Compound & Space group & Case & expt. & Method & Atomic volume [Å³/atom] \\
\hline
TaW$_{3}$ & No. 123 & - & - & OFR2 & 16.2 \\
Ta$_{3}$TiCo$_{2}$ & No. 42 & - & - & PET-OMAD-S (machine-learned potential) & 14.8 \\
Ba2MgO3 & P-3m1 & - & - & WC & 16.8 \\
TiSi$_{3}$C$_{4}$ & No. 38 & (001) biaxial strain, ε = +1% & - & DFT (r2SCAN) & 11.2 \\
Ag & Fm-3m & - & volume 16.87 Å³/atom (diffraction) & CHGNet 0.3.0 (machine-learned potential) & 18.0 \\
Li$_{2}$Ga$_{2}$SeS$_{3}$ & No. 5 & - & - & SevenNet-l3i5+D3(BJ) (machine-learned potential) & 20.2 \\
AlPTe$_{3}$Se & No. 1 & - & - & optB88-vdW & 31.1 \\
TiTaNbIr & No. 216 & (001) biaxial strain, ε = -1% & - & hybrid DFT (HSE06) & 15.8 \\
Sr2CoRuFe2Si4 & C222 & - & - & hybrid DFT (HSE06) & 17.3 \\
CaLaIn4 & Imm2 & - & - & BEEF-vdW & 29.1 \\
9R-BaRuO$_{3}$ & No. 166 & [11$\bar{2}$0] axis strained uniaxially by -3.6% & unstrained BaRuO3 (R-3m): volume 13.78 Å³/atom (diffraction) & optB88-vdW & 13.6 \\
Na$_{2}$GeN$_{2}$ & No. 139 & (100) biaxial strain, ε = +0.75% & - & DFT (r2SCAN) & 16.5 \\